Computed values

Crystal, Symmetry, System, Method, Remark, Result, measured
ordered Cd0.25Hg0.75Te, "I-42m, #121", -, optPBE-vdW, -, volume 37.2 Å³ per atom, -
ScZnPO, P4/nmm, -, PBEsol, -, lowest optical phonon at the zone centre (negative if imaginary) 34.86 cm⁻¹, -
GeSb2Te4, R3m, -, r²SCAN+rVV10, -, lowest optical phonon at the zone centre (negative if imaginary) 35.44 cm⁻¹, -
MgCaZn3O5, "Imm2, #44", -, r²SCAN+D3(BJ), -, mean electronic relative permittivity 3.723; long-wavelength refractive index (mean over directions) 1.929, -
ZrCuAg2, I-4m2, on the lattice of ZrAuAg2, r2SCAN, -, mean distance to the nearest neighbour 2.893 Å; mean distance from the Cu site to its 12 nearest neighbours 2.980 Å, -
KAuO2, "C2/m, #12", -, PBEsol, -, electron effective mass 0.85 electron masses, -
RbK2NaBr4, "P2/m, #10", on the lattice of RbK2NaI4, LDA, -, calculated smallest direct gap 3.576 eV, -
BaSr2Ca2O5, C2/m, -, r2SCAN, -, volume 16.6 Å³ per atom, -
BaLaZnNbO6, "P1, #1", -, SevenNet-0 (machine-learned potential), -, shear modulus (Hill average) 44.32 GPa; Young's modulus (Hill average) 118.8 GPa; Poisson's ratio (Hill average) 0.340; longitudinal speed of sound in a polycrystal 5.352 km/s; transverse speed of sound in a polycrystal 2.634 km/s; elastic Debye temperature 367.2 K, -
double perovskite Ba2CdWO6, "Fm-3m, #225", -, r2SCAN, -, density 7.574 g/cm³; mean distance to the nearest neighbour 2.162 Å; lattice constant a 8.363 Å; mean distance from the Cd site to its 6 nearest neighbours 2.262 Å, -
CuSnTe2, R-3m, -, r2SCAN, -, phonon-limited resistivity at 300 K 25.5 μΩ cm, -
Au3Cu, Pm-3m, -1.5% uniaxial strain along [111], EAM (force field), -, "energy relative to the unstrained cell 1.601 meV/atom; uniaxial stress, positive in tension -2.276 GPa", -
La4Si3GeO14, "Pm, #6", -, r²SCAN+rVV10, -, electron effective mass 0.60 electron masses, -
MoNiAl2, "Fm-3m, #225", -, HSE06, -, calculated band gap 0.00 eV, -
InAl4GaN6, "Cm, #8", -, PBEsol, -, static dielectric constant 9.7, -
NbPt2, Immm, -, optB88-vdW, -, lowest optical phonon at the zone centre (negative if imaginary) 103.2 cm⁻¹, -
MoNi2Ga, P4/mmm, -, BLYP, -, volume 13.3 Å³ per atom, -
SiCl4, "I-43m, #217", -, rev-vdW-DF2, -, calculated band gap 5.28 eV, -
ordered Ca0.25Sr0.75S, "P4/mmm, #123", -, MGGAC, -, calculated band gap 3.30 eV, -
MgZn3STe3, "Pmm2, #25", -, SCAN, -, electron effective mass 0.15 electron masses, -
Sn3GeS2Se6, P3m1, +2.4% uniaxial strain along [1-100], r²SCAN+D3(BJ), -, "energy relative to the unstrained cell 4.510 meV/atom; uniaxial stress, positive in tension 2.421 GPa", -
LaAg3Zn2, "P6/mmm, #191", on the lattice of LaPt3Zn2, r2SCAN, -, "density of states within about 0.2 eV of the Fermi level 0.494 states/eV per atom; Drude plasma energy (mean over directions) 5.287 eV; Drude plasma energy (in the basal plane) 4.308 eV; Drude plasma energy (along c) 6.836 eV; resistivity times mean free path, ρλ (mean over directions) 11.33 10⁻¹⁶ Ω m²; resistivity times mean free path, ρλ (in the basal plane) 14.93 10⁻¹⁶ Ω m²", -
TaPt2Se4Te2, C2/m, -, rVV10, -, mean distance from the Ta site to its 6 nearest neighbours 2.692 Å, -
Kr, "P63/mmc, #194", at 3 GPa, SCAN+rVV10, -, volume 33.1 Å³ per atom, -
In2AlN3, "I-4m2, #119", "+1.5% biaxial strain in the (001) plane, other dimensions held", r2SCAN, -, "energy relative to the unstrained cell 6.130 meV/atom; mean in-plane stress, positive in tension 4.912 GPa", -
ZnBAlS4, "I-4, #82", -, PBEsol, without LO-TO splitting, highest zone-center phonon 662 cm⁻¹, -
TlInS2-II, -, -, PBEsol, -, volume 23.4 Å³ per atom, volume = 23.39 Å³/atom (diffraction)
WZnAl2, "I-4m2, #119", at 15 GPa, LDA+SOC, without LO-TO splitting, highest zone-center phonon 415 cm⁻¹, -
NaCaLaF6, P3, -3% biaxial strain in the (0001) plane, HSE06, -, calculated band gap 9.85 eV, -
zincblende CdSe, -, -1.2% biaxial strain in the (110) plane, SCAN+rVV10, -, "energy relative to the unstrained cell 1.642 meV/atom; mean in-plane stress, positive in tension -0.627 GPa", -
CuGePS, "R3m, #160", +1.12% shear strain between [1-100] and [11-20], PBEsol, without LO-TO splitting, highest zone-center phonon 397 cm⁻¹, -
In5Ga2Sb3As4, "R3m, #160", -2.4% uniaxial strain along [0001], PBEsol, -, volume 28.9 Å³ per atom, -